Q: What does DFT-PBEsol give for Y<sub>5</sub>CuAgBi (space group Fmmm)?
A: The elastic shear modulus is 26 GPa and the Young's modulus (Y) is 68 GPa.

Task: estimate the DFT-r2SCAN result for the (01-12) surface of Ge3Te2O12 (space group R-3).
Answer: specific surface energy 0.89 J/m²

Q: What does DFT-r2SCAN give for Ac<sub>2</sub>Au (space group Pnma)?
A: The ΔE<sub>f</sub> is -0.58 eV per atom.

Task: estimate the DFT-r2SCAN result for Mg16NiTi15O48 (space group R3).
Answer: elastic shear modulus 92 GPa and Young's modulus (Y) 236 GPa

Task: estimate the DFT-r2SCAN result for LaY<sub>2</sub>AuO<sub>6</sub> (space group P-1).
Answer: elastic shear modulus 60 GPa and Young's modulus (Y) 156 GPa

Q: What does r2SCAN+U give for MoO<sub>3</sub> (space group P6<sub>3</sub>)?
A: The atomic volume is 15.0 Å3/atom.
Experiment gives MoO3 (Pnma) a volume of 12.69 Å³/atom (diffraction).

Q: What does DFT-r2SCAN give for AlTiSbO<sub>6</sub> (space group Pnc2)?
A: The calculated bandgap energy is 2.83 eV.

Task: estimate the r2SCAN+D4 result for the (0001) facet of AlSbTeO<sub>6</sub> (space group P312).
Answer: specific surface energy 0.75 J/m²

Task: estimate the DFT-r2SCAN result for Sc12Co6Sb (space group Im-3) (elements: metals) (remark: another defect is cheaper).
Answer: minimum site-exchange energy of two unlike atoms 2.63 eV

Q: What does r2SCAN+rVV10 give for Ba<sub>3</sub>SnTe<sub>5</sub> (space group I4/mcm)?
A: The calculated bandgap energy is 0.24 eV.

Q: What does DFT-r2SCAN give for Ca<sub>8</sub>Ta<sub>16</sub>O<sub>31</sub> (space group Pm)?
A: The total magnetic moment per atom is 0.00 μB per atom.

Task: estimate the DFT-r2SCAN result for Ti<sub>3</sub>TaN<sub>4</sub> (space group R-3m).
Answer: bulk modulus B 308 GPa

Q: What does DFT-r2SCAN give for CuTe (space group P3m1)?
A: The ΔE<sub>f</sub> is -0.06 eV per atom.
In the lab, CuTe (Pmmn) shows a formation enthalpy of -23.6 kJ/mol (powder, 298 K, emf).

Task: estimate the DFT-HSE06 result for Ta<sub>2</sub>O<sub>5</sub> (space group P4/nmm).
Answer: calculated bandgap energy 4.55 eV
Experimentally, Ta2O5 (phase not stated) has a band gap of 3.9 eV.

Q: What does DFT-r2SCAN give for the (010) facet of FePd<sub>3</sub>Tl (space group Cmmm)?
A: The specific surface energy is 0.62 J/m².

Task: estimate the the study of adsorption in HSE06 (starting from r2SCAN's structures) result for the (102) facet of BeAl<sub>2</sub>SiAs<sub>4</sub> (space group I-42m) (slab: large).
Answer: adsorption energy E<sub>ads</sub> of H at the HSE06 level -0.28 eV

Q: What does DFT-r2SCAN give for Na<sub>6</sub>Mg<sub>7</sub>Pt<sub>16</sub> (space group Fm-3m)?
A: The atomic volume is 17.8 Å3/atom.

Q: What does DFT-r2SCAN give for Na<sub>4</sub>BaSrO<sub>4</sub> (space group P-3m1)?
A: The bulk modulus B is 66 GPa.

Task: estimate the DFT-r2SCAN result for the (02-21) facet of Cu<sub>3</sub>MoAsSe<sub>3</sub> (space group R3m) (remark: may be polar).
Answer: specific surface energy 0.67 J/m²

Task: estimate the DFT-r2SCAN result for the (101) surface of anti-Ruddlesden-Popper Sr4P2O (space group I4/mmm).
Answer: specific surface energy 0.64 J/m²

Q: What does DFT-r2SCAN give for the (100) facet of cubic BP (remark: may be polar)?
A: The specific surface energy is 2.42 J/m².

Task: estimate the r2SCAN, with a whole hole result for Sc3Ti13C8 (space group R-3m) (element: C, hole: whole).
Answer: first-inflection energy of the carbon K absorption edge with a full 1s core hole 282.1 eV, position of the first C K-edge XANES peak (full core hole) 285.9 eV, full-core-hole (FCH) C 1s photoabsorption cross section at the lowest-energy peak 3.028 Mb and position of the carbon K-edge absorption maximum in the full core-hole (FCH) approximation 285.9 eV

Q: What does DFT-r2SCAN give for Pb<sub>2</sub>ZrO<sub>6</sub> (space group P2<sub>1</sub>/c)?
A: The ΔE<sub>f</sub> is -1.84 eV per atom.

Q: What does r2SCAN+U give for Ba<sub>4</sub>Cu<sub>3</sub>O<sub>6</sub>(CO<sub>3</sub>) (space group Imm2)?
A: The ΔE<sub>f</sub> is -2.05 eV per atom.